DFT results

Formula; Symmetry; Case; Method; Remark; Theoretical band gap [eV]; observed
W2TiMoS8; P3m1, No. 156; -; DFT-LDA; -; 0.00; -
Heusler TiFe2Si; -; -; HSE06 hybrid DFT; -; 1.93; TiFe2Si (full Heusler L2_1, Fm-3m): band gap = 0.4 eV (film, 300 K, optical absorption)
Ta2WMoP4; P-6m2; -; AM05; -; 0.00; -
CoRuF6; R-3, No. 148; under 3 GPa pressure; r²SCAN+rVV10; doubtful: the run may have ended in a false, metastable or unconverged electronic or spin state; 0.00; -
ordered In0.75Al0.25P; Pmm2, No. 25; with the lattice vectors of In3AlAs4; M06-SX; -; 1.31; In0.75Al0.25P (alloy, P63mc): band gap = 2.05 eV (nanostructure, 300 K, cathodoluminescence)
YTeH; P-6m2, No. 187; -; HSE06 hybrid DFT; -; 2.27; -
Fe2Ga3; P-3m1, No. 164; -; r2SCAN meta-GGA; -; 0.00; -
TiV2Ga4; I4/mmm, No. 139; -; HSE06 hybrid DFT; -; 0.00; -